Simulation summary

| Compound | Symmetry | Case | Method | Remark | Calculated bandgap energy [eV] | measured |
|---|---|---|---|---|---|---|
| La12Co5In | Immm | no spin | r2SCAN | - | 0.00 | - |
| ABW-type LiZnPO4·H2O | - | - | HSE06 | - | 6.22 | - |
| AgZnInTe3 | Cm | - | r2SCAN+rVV10 | - | 0.57 | - |
| RuSn | P2_13 | - | r2SCAN | - | 0.09 | - |
| Na2BeB2O5 | C2/c | - | r2SCAN | - | 5.62 | - |
| FeAlO3 | R3c | - | r2SCAN | - | 1.85 | - |
| Pr2Mn3CoGe4 | P-4m2 | - | PBEsol | 4f levels left out | 0.00 | - |
| cubic CaZrO3 | Pm-3m | - | r2SCAN0 | - | 6.09 | - |
| MoAlGe | P3212 | - | r2SCAN | - | 0.00 | - |
| PbHg2O4 | C2/m | - | HSE06 | - | 0.93 | - |
| Cu2ZnSiSeS3 | Cm | - | HSE06 | - | 2.28 | - |
| Sr5Nb4O15 | P-3c1 | - | r2SCAN | - | 3.42 | band gap = 4.04 eV (powder, diffuse reflectance onset) |
| BaRh2Si9 | C2/c | - | HSE06 | - | 0.34 | - |
| Cu3AsS4 | I-42m | - | HSE06 with spin-orbit coupling | - | 0.70 | band gap = 1.2 eV |
| Te2O3F2 | P-1 | - | HSE06 | - | 4.66 | - |
| K4P2O6·4H2O | P2_1/c | - | HSE06 | - | 5.74 | - |
| matlockite-type CaHBr | - | - | HSE06 | - | 5.19 | - |
| Mg6ZnMnO8 | P4/mmm | - | r2SCAN+U | - | 2.50 | - |
| La2Si3O9 | P6_3/m | - | DD-RSH-CAM with spin-orbit coupling | - | 8.18 | - |
| BaMnGaF7 | C2/c | - | r2SCAN+U | - | 4.12 | - |
| CaBeO2 | P3_121 | - | HSE06 | - | 6.87 | - |
| BiGaO3 | Pcca | - | HSE06 | - | 3.11 | - |
| RbFeF4 | Pmmn | - | r2SCAN+U | - | 3.56 | - |
| NiO(OH) | Cm | - | r2SCAN+U | - | 0.10 | NiO(OH) (phase not stated): optical gap = 1.75 eV (approximate, n-type, charged electrode material, optical absorption) |
| Si2BP | R3m | - | HSE06 | - | 0.37 | - |
| GaAl2N3 | Cm | - | GW (G0W0 from HSE06) | - | 5.54 | GaAl2N3 (alloy, P63mc): band gap = 4.87 eV (film, optical transmittance and reflectance) |
| DyCrO3 | Pnma | - | r2SCAN+U | 4f levels left out | 2.99 | band gap = 3.28 eV (powder, UV-Vis diffuse reflectance) |
| Sr3Si4P6 | P2_1/m | - | DD-r2SCANH with spin-orbit coupling | - | 1.36 | - |
| Dy2Fe12Al5 | R3m | - | r2SCAN | 4f levels left out | 0.00 | - |
| RbSc2F7 | Cmmm | - | HSE06 | - | 8.33 | - |
| Li5AlCl8 | Cmmm | - | GW (G0W0 from r2SCAN) | - | 8.72 | - |
| ordered Mg0.5Hg0.5PbAs2 | I-4 | - | HSE06 | - | 0.00 | - |